Formula, Space group, Case, experimental value, Method, Result
MnLi2CsO4, "R3m, No. 160", -, -, r2SCAN+U, formation energy -1.88 eV per atom
Mn2TeO6, P21/c, "double counting: following, kelvin: 600", -, PBEsol+DMFT at 600 K, magnetic ions' share of the states at the poorer edge of that gap 63 %
Bi3O3SF, "P4/nmm, No. 129", -, -, HSE06, computed least direct gap 2.40 eV
copper(II) chloride, "C2/c, No. 15", -, -, r2SCAN+rVV10, lead of parallel spins over the best other order -1.9 meV per magnetic atom
zinc sulphate, "Pnma, No. 62", -, -, r2SCAN, computed band gap 4.84 eV
lithium orthogermanate, "Cmcm, No. 63", -, -, PBE, formation energy -1.99 eV per atom
CuBr2Cl4, "C2/m, No. 12", -, -, PBE, formation energy -0.24 eV per atom
Mo2NbTe5I, "R3m, No. 160", -, -, HSE06, computed band gap 0.53 eV
Pt2CuAl, I4/mmm, -, -, r2SCAN, magnetic moment 0.00 μB per atom
In3Ag3Pd4Ba2, "Pmm2, No. 25", -, -, r2SCAN, formation energy -0.47 eV per atom
KNaSi2O5, P21, -, KNaSi2O5 (P21/c): volume = 14.52 Å³/atom (diffraction), r2SCAN, volume 14.9 Å³ per atom
Sn6Fe6Zr, "P6/mmm, No. 191", -, -, r2SCAN, density 8.50 g/cm³; energy above competing phases 59 meV/atom; cohesive energy 4.14 eV/atom; states at Fermi level 0.23 per eV per atom